Simulation summary

When Mg3BeO4 (#186) is calculated with HSE06, the computed bandgap energy is 5.52 eV.

We ran HISS on La2YF3At6 (#8) and found that its computed bandgap energy is 3.30 eV.

When TiGeSn2S4Se4 (#1) is calculated with HISS, the computed bandgap energy is 1.18 eV.

When SiO2 (hexagonal, P3121) at ambient pressure is measured, the band gap is 8.9 eV (direct). We ran RS-DDH on orthorhombic tridymite (SiO2) (#20) (at a pressure of 4.5 GPa) and found that its computed bandgap energy is 10.23 eV.

When ScSeF (#194) is calculated with SCAN, the computed bandgap energy is 1.42 eV.

When Ba2Cu2MnO2Se2 (#139) is calculated with PBEsol+DMFT, the computed bandgap energy is 1.47 eV.

When Cs2AcLaSeS3 (Pm) is calculated with HSE06, the computed bandgap energy is 3.28 eV.

When B1 TaC (sheared by +2.25% between the [001] and [110] axes) is calculated with HSE06, the computed bandgap energy is 0.00 eV.

When Ti3Cu (#223) (in the Ti3Pd lattice) is calculated with r²SCAN+SOC, the computed bandgap energy is 0.00 eV.

When ordered SrS0.25Se0.75 (#123) is calculated with evGW0@PBEsol, the computed bandgap energy is 3.83 eV.

We ran B3PW91 on MgAl4As4Se (#160) (in the CdAl4As4Se lattice) and found that its computed bandgap energy is 2.56 eV.

When KMg4SbBi2 (P4/mmm) (+2.4% uniaxial strain along [001]) is calculated with LAK, the computed bandgap energy is 0.96 eV.

Experiment gives Al2O3 (phase not stated) a band gap of 8.8 eV (approximate). When Al2O3 (#148) is calculated with GW (G0W0@HSE06), the computed bandgap energy is 9.45 eV.

When Cd2HgZnSTe3 (Amm2) is calculated with r²SCAN+rVV10 (remark: doubtful: the gap is so narrow that the bands may be crossed or inverted), the computed bandgap energy is 0.14 eV.

We ran HSE06 on V5Mo (P-3m1) (+2.4% biaxial strain in the (0001) plane) and found that its computed bandgap energy is 0.00 eV.

When Ca2Rh3As (#166) ((0001) plane strained biaxially by -0.5%) is calculated with mBEEF, the computed bandgap energy is 0.00 eV.

We ran DD-RSH-CAM on ordered Sr0.5Ca0.5S (#166) and found that its computed bandgap energy is 4.05 eV.

When ordered CdAs1.5P0.5 (#5) is calculated with B1WC, the computed bandgap energy is 1.15 eV.

We ran N12-SX on Zn2WO4 (C2/c) and found that its computed bandgap energy is 2.02 eV.

Measurements on N2 (Pa-3) find an optical gap of 8.5 eV (film, 6 K, VUV absorption). We ran r²SCAN+D3(BJ) on α-N (Pa-3) (at 1.5 GPa) and found that its computed bandgap energy is 7.61 eV.

We ran PBEsol on CaMnF6 (R-3) and found that its computed bandgap energy is 2.42 eV.

We ran HISS on ordered AuAlSe0.5S1.5 (#5) and found that its computed bandgap energy is 2.94 eV.

When Li2YSbTe2Se2 (P2/m) is calculated with PBEsol, the computed bandgap energy is 0.60 eV.

When Ag2CdGeS2Te2 (#42) is calculated with LAK, the computed bandgap energy is 0.21 eV.